DFT results

Formula  Symmetry  System  Method  Remark  Result  experiment
Y6SiS5  C2/m  Y-site Bi (Bi_Y) (site 1 of 2), 1 in 18  r²SCAN  -  density of states within about 0.4 eV of the Fermi energy 0.328 states/eV per atom  -
hexagonal gadox (10-11)  -  8.9 Å film  HSE  doubtful: it includes the strain energy of another functional's geometry  γ_surf 1.69 J/m²  -
Zr5Cu3  P4/mmm  neutral Zr vacancy (site 1 of 3), 32-atom cell  r²SCAN  -  mean outward displacement of first-shell atoms from the defect site -0.392 Å; maximum host-atom displacement 0.392 Å  -
triiron aluminide  Fm-3m  -  revTPSS  -  density of states within about 0.4 eV of the Fermi energy 0.938 states/eV per atom; DOS spin polarization near E_F -45.13 %; maximum site-projected spin moment 2.375 μB  ordered moment 2.14 μB (D03, for Fe, the other Fe site, not Fe1)
Zr2CoSi (010)  Pmc21  5.3 Å film  GGA-PBEsol  -  density of states within about 0.2 eV of the Fermi energy 1.029 states/eV per atom  -
K2PdF3Cl  Amm2  neutral Cl on the Pd site (Cl_Pd), 28-atom cell  r²SCAN  -  M_tot per cell 1 μB; maximum site-projected spin moment 0.176 μB  -
Co2Pt2Ni5  C2/m  -  DFT-LDA  -  density of states within about 0.4 eV of the Fermi energy 1.393 states/eV per atom; DOS spin polarization near E_F -56.97 %; maximum site-projected spin moment 1.723 μB  -
Al6S2OSe6  Imm2  -  MACE-MPA-0 (machine-learned potential)  -  bulk modulus K 32 GPa  -
MnAg3Se4 (100)  I-42m  14.6 Å film  GGA-PBEsol  -  density of states within about 0.2 eV of the Fermi energy 0.358 states/eV per atom; DOS spin polarization near E_F 59.10 %; maximum site-projected spin moment 2.721 μB  -
D019 WIr3  -  W-site Y (Y_W), 1 in 6  MS-PBEl  doubtful: it includes the strain energy of another functional's geometry  substitution energy -0.15 eV  -
Hf3S5Te  P31m  neutral vacant Hf site (Vac_Hf), 54-atom cell, from the pure elements  vdW-DF2  doubtful: it includes the strain energy of another functional's geometry  formation energy E_f 5.93 eV  -
Ti5Ge3N  P63/mcm  S substituting for N, 1 in 4  r2SCAN+SOC  -  substitution energy 1.06 eV  -
MgYCo3Cu  R3m  -  LAK  doubtful: it includes the strain energy of another functional's geometry  ΔE_mix vs. F-43m MgYCu4 and F-43m MgYCo4 -3.990 meV/atom  -
Ti3W  Cmcm  -  GGA-PBEsol  -  volume 16.0 A^3/atom  -
CoNi5S8  I-4m2  neutral S self-interstitial (S_i), 28-atom cell, from the pure elements  DFT-LDA  doubtful: it includes the strain energy of another functional's geometry  formation energy E_f 1.95 eV  -
beta-NaFeO2-type magnesium silicon nitride  -  Mg-site Mn (Mn_Mg), 1 in 8  HSE03  -  calculated largest eigenvalue gap in the neighborhood of the Fermi level 4.355 eV; calculated E_gap (HOMO-LUMO) 4.355 eV; M_tot per cell 5 μB; maximum site-projected spin moment 4.222 μB  undoped MgSiN2 (wurtzite-type superstructure, orthorhombic, Pna21): band gap 5.6 eV (powder, X-ray absorption and emission spectroscopy)